Computed values

Formula	Symmetry	Case	measured	Theory	Remark	Average volume per atom [Å³/atom]
WMoS$_4$	P-6m2, No. 187	at 4.5 GPa	-	optB88-vdW	-	17
Ti$_3$Co$_3$GeSi$_2$	P-6, No. 174	-	-	r2SCAN	-	13
Na2Sb2O3Se	Imm2	-	-	PBE+D3(BJ)	doubtful: the cell isn't fully relaxed	19
GeHf$_5$N$_8$	F-43m, No. 216	-	-	MACE-MPA-0 (machine-learned potential)	-	13
Mg$_2$CoMnO$_5$	Ima2, No. 46	-	-	PBE+U	-	11
FePd$_3$Cu$_3$Al	P-4m2, No. 115	+0.8% biaxial strain in the (001) plane	-	EAM (force field)	-	14
BaTiO$_2$S	P4/mmm, No. 123	at 5 GPa	-	PBE+U	-	16
InGa$_3$Se$_3$S	P3m1, No. 156	+2% biaxial strain in the (0001) plane	-	PET-OMat-S+D3(BJ) (machine-learned potential)	-	26
Ni$_2$InSb	Immm, No. 71	-	-	MACE-MPA-0 (machine-learned potential)	-	16
Ti$_3$Ir$_3$GeSi$_2$	P-62m, No. 189	-	-	LDA	-	14
Cd3S2Te	P3m1	-	-	Stillinger-Weber (force field)	-	28
CuCNSe	R3m, No. 160	-	-	MACE-MPA-0 (machine-learned potential)	-	20
PbSi$_5$C$_3$Ge$_3$	Pm, No. 6	-	-	PET-OMat-S (machine-learned potential)	-	17
CoAg	P3m1, No. 156	-1.5% biaxial strain in the (0001) plane	-	EAM (force field)	-	14
h-BTO	-	-1% uniaxial strain along [0001]	unstrained BaTiO3 (P63/mmc): volume 13.21 Å³/atom (296 K, diffraction)	SevenNet-0+D3(BJ) (machine-learned potential)	-	13
rock-salt silver chloride	-	-1.5% biaxial strain in the (110) plane	unstrained AgCl (Fm-3m): volume 21.33 Å³/atom (diffraction)	PBE	-	22
MgZn$_4$S$_5$	R3m, No. 160	at 4 GPa	-	BLYP	-	21
iron(III) niobate (FeNbO$_4$)	Cmmm, No. 65	-1% biaxial strain in the (001) plane	unstrained FeNbO4 (P2/c): volume 10.82 Å³/atom (diffraction)	CHGNet 0.3.0 (machine-learned potential)	not the ground state	11
BaSc2SnO6	R32	at 4 GPa	-	PBEsol	-	13
Ga$_2$AlNAs$_2$	I-4m2, No. 119	-	-	PET-MAD-S 1.6 (machine-learned potential)	-	18
TiSnS$_4$	Imma, No. 74	+2% uniaxial strain along [100]	-	PBE	-	23
zirconium diphosphide (ZrP$_2$)	Pnma, No. 62	-0.5% uniaxial strain along [010]	unstrained ZrP2 (Pnma): volume 16.69 Å³/atom (diffraction)	PBEsol	-	16
NaLiSe$_2$	P3m1, No. 156	-	-	PBEsol	-	22
SrFePt	Imma, No. 74	-	-	PBEsol	-	19
Fe3Co2Pd	P4/mmm	-	-	PBEsol	-	12
BaCo$_2$SbAsO$_8$	R3, No. 146	-	-	revPBE	-	15
Ta2NbWSe8	P-1	-	-	PBEsol	-	21
InBi	Fm-3m	-	InBi (P4/nmm): volume 29.88 Å³/atom (diffraction)	SevenNet-l3i5 (machine-learned potential)	-	31
CaMgF$_4$	P4/mmm, No. 123	-	-	PBEsol	-	12
Mn3AuZn2	Cmmm	-	-	PBEsol	-	14
niobium (Nb)	-	at 5 GPa	Nb (Im-3m) at ambient pressure: volume 18.07 Å³/atom (diffraction)	GFN1-xTB (tight binding)	-	18
C2GeSi	C2/m	-	-	PET-OMat-S (machine-learned potential)	-	11